Compound; Symmetry; System; Functional; Remark; Computed electronic band gap [eV]; lab value
Sn3WS4Se4; -; sheet; LDA; -; 0.00; -
Ba2ZrTiO6; P4mm; started as P4mm; GW (G0W0@PBE); -; 3.92; Ba2ZrTiO6 (alloy, Pm-3m): band gap = 3.3 eV (diffuse reflectance)
dolomite-type Mg0.5Cd0.5CO3; R-3; biaxially strained by -0.5% in the (0001) plane; HSE06@PBE; -; 5.39; -
cubic CsPbBr3; Pm-3m; -2.4% uniaxial deformation along [111]; PBE+D3(BJ); -; 1.47; -
ordered W0.5Mo0.5Si2; C2/m; +2% (001) biaxial strain, out-of-plane dimension fixed; PBE; -; 0.00; -
Cu2CN2; I4/mmm; -2.25% biaxial strain in the (100) plane; B3LYP; -; 2.03; -
ordered W0.75Mo0.25Se2; Pmm2; biaxially strained by +4.5% in the (010) plane; GFN1-xTB (tight binding); -; 0.66; -
ordered Hf0.25Zr0.25Ti0.5Se2; Cmm2; -; revTPSS; -; 0.00; -
Ga3PAs2; I-4m2; -; GW (G0W0@PBE); -; 1.82; -
Y2O3; R-3c; -; mBJ; -; 6.14; Y2O3 (Ia-3): band gap = 5.6 eV (approximate)
ordered Ga0.6Al0.4As0.6Sb0.4; I-4m2; +1.5% uniaxial deformation along [110]; BLYP; doubtful: the gap is so narrow that the bands may be crossed or inverted; 0.05; -
GaAl5As6; Cm; +1% uniaxial strain along [100]; AM05; -; 1.05; -
Na6SbBi; P-6m2; -; LDA; doubtful: the gap is so narrow that the bands may be crossed or inverted; 0.14; -
wurtzite ZnSe; -; -; PBE0@PBE; -; 3.12; band gap = 2.8 eV (wurtzite)
CoNi4Cu5; P-6m2; -2.25% biaxial strain in the (0001) plane, other dimensions held; PBE; doubtful; 0.00; -
ordered Hf0.5Zr0.25Ti0.25O2; C222; biaxially strained by +1.5% in the (001) plane; HSE06; -; 4.66; -